Simulation summary

When orthorhombic VTa6C7 (#71) is calculated with r²SCAN+rVV10, the formation energy from the elements is -0.72 eV/atom.

When rhombohedral PbSnTe2 (#166) is calculated with PBEsol, the cell volume per atom is 32.3 Å³ per atom.

In the lab, AgCl (Fm-3m) shows a highest zone-centre phonon of 105 cm⁻¹ (290 K, far-infrared reflection). We ran r²SCAN+D3(BJ) on B1 silver monochloride (remark: without LO-TO splitting) and found that its highest phonon wavenumber at q = 0 (without LO–TO splitting) is 128 cm-1.

When rhombohedral Na3LiO2 (#166) is calculated with SevenNet-l3i5 (machine-learned potential) (remark: without LO-TO splitting), the highest phonon wavenumber at q = 0 (without LO–TO splitting) is 755 cm-1.